monoclinic C28H22O2S4 (P2_1/c), pressure: 1 GPa by HSE06+D3(BJ) (remark: doubtful: the cell isn't fully relaxed) -> average volume per atom 9.9 A^3/atom; vs observed: C28H22O2S4 (P21/c) at ambient pressure: volume = 10.96 Å³/atom (173 K, diffraction)
orthorhombic Co6RhRu (Pmm2), -2% equibiaxial strain in (001) by PET-OMat-S (machine-learned potential) -> average volume per atom 11.5 A^3/atom
tetragonal GaNi2Pt (I-4m2) by MACE-MPA-0 (machine-learned potential) -> average volume per atom 12.8 A^3/atom
trigonal AlIn5As4Sb2 (P3m1) by LDA -> average volume per atom 28.7 A^3/atom
rhombohedral CrVW3N5 (R3m), pressure: 3 GPa by PET-OMat-S (machine-learned potential) (remark: not the ground state) -> average volume per atom 9.6 A^3/atom
tetragonal GaBAs2 (P-4m2) by PBEsol+D3(BJ) -> average volume per atom 17.5 A^3/atom
MnCuSn (Pnma) by PBEsol -> average volume per atom 15.4 A^3/atom
hexagonal Al3Ni2RhHf3 (P-62m) by r2SCAN-L -> average volume per atom 16.0 A^3/atom
orthorhombic CuYS2 (Pnma) by HSE06 -> average volume per atom 20.9 A^3/atom; vs observed: volume = 21.06 Å³/atom (diffraction)
tetragonal AgPt6Sc (P4/mmm) by SCAN+rVV10 -> average volume per atom 15.1 A^3/atom
trigonal Mg2NbZr3C2 (P-3m1), P3m1-type order, 0% pairs of dissimilar atoms by r2SCAN+SOC -> average volume per atom 18.4 A^3/atom
cubic W (Fd-3m), +0.75% equibiaxial strain in (001) by vdW-DF3-opt2 -> average volume per atom 16.6 A^3/atom; vs observed: unstrained W (Im-3m): volume = 15.85 Å³/atom (diffraction)
monoclinic C6H7NO3 (P2_1/m), pressure: 3 GPa by PET-OMAD-S+D3(BJ) (machine-learned potential) -> average volume per atom 7.7 A^3/atom; vs observed: C6H7NO3 (P21/m) at ambient pressure: volume = 9.54 Å³/atom (200 K, diffraction)
monoclinic C6H8N2S2 (P2_1/c), pressure: 4.5 GPa by rVV10 -> average volume per atom 8.7 A^3/atom
monoclinic HfSi4C4Sn (Cm), +1.5% equibiaxial strain in (001) by PET-MAD-S 1.6 (machine-learned potential) -> average volume per atom 14.0 A^3/atom
Ca2NiN2 (C2/m), +0.5% uniaxial strain along [010] by HSE06 -> average volume per atom 15.2 A^3/atom; vs observed: unstrained Ca2NiN2 (I4/mmm): volume = 15.56 Å³/atom (297 K, diffraction)